## galena (PbS) in Fm3̄m, No. 225
revTPSS results
volume: 26.6 Å³/atom
experiment: volume = 25.98 Å³/atom (200 K, diffraction)

## ScNbO4 in P21/c
PBE results
volume: 11.1 Å³/atom

## ordered Si₀.₅Ge₀.₅ in I4̄m2, No. 119
PBE results
volume: 17.4 Å³/atom

## willemite-II N₄Si₃ in I4̄3d, No. 220, [111] axis strained uniaxially by -0.75%
PET-OMat-S+D3(BJ) (machine-learned potential) results
volume: 9.5 Å³/atom
experiment: unstrained N4Si3 (P63/m): volume = 10.39 Å³/atom (200 K, diffraction)

## PdPb2 in I4/mcm, -0.5% biaxial strain in the (001) plane
PET-OMat-S (machine-learned potential) results
volume: 24.4 Å³/atom
experiment: unstrained PdPb2 (I4/mcm): volume = 22.95 Å³/atom (diffraction)

## B2 RuTi in Pm3̄m, No. 221, pressurized to 4 GPa
r²SCAN results
volume: 14.2 Å³/atom
experiment: RuTi (Pm-3m) at ambient pressure: volume = 14.42 Å³/atom (diffraction)

## InMo₆S₈ Chevrel phase, under biaxial strain of -2.25% in the (0001) plane
r²SCAN results
volume: 18.2 Å³/atom

## ordered Sr₃Sn₀.₅Ge₀.₅O in Imm2, No. 44
SevenNet-l3i5 (machine-learned potential) results
volume: 27.1 Å³/atom

## BInN₂ in P3m1, No. 156
PET-OMAD-S (machine-learned potential) results
volume: 10.5 Å³/atom

## ordered Ga₀.₇₅Al₀.₂₅P₀.₈₇₅As₀.₁₂₅ in P3m1, No. 156, under biaxial strain of +1.5% in the (0001) plane
r²SCAN results
volume: 21.1 Å³/atom

## Hg₂PbTe₄Zn in Pmm2, No. 25
SevenNet-0 (machine-learned potential) results
volume: 37.3 Å³/atom

## Mg2TiSiO6 in R3
r²SCAN+D3(BJ) results
volume: 9.4 Å³/atom

## CaCdO₄Zn₂ in Amm2, No. 38
PET-OMat-S+D3(BJ) (machine-learned potential) results
volume: 15.1 Å³/atom

## Bi₂LaLi₃ in P3̄m1, No. 164, under biaxial strain of +2% in the (0001) plane
PET-OMat-S (machine-learned potential) results
volume: 25.4 Å³/atom
experiment: unstrained Bi2LaLi3 (P-3m1): volume = 24.06 Å³/atom (200 K, diffraction)

## PtSiTi in Pnma, No. 62, under biaxial strain of -0.8% in the (001) plane
r²SCAN results
volume: 14.6 Å³/atom

## ClN₂VZr in F222, No. 22
r²SCAN results
volume: 15.5 Å³/atom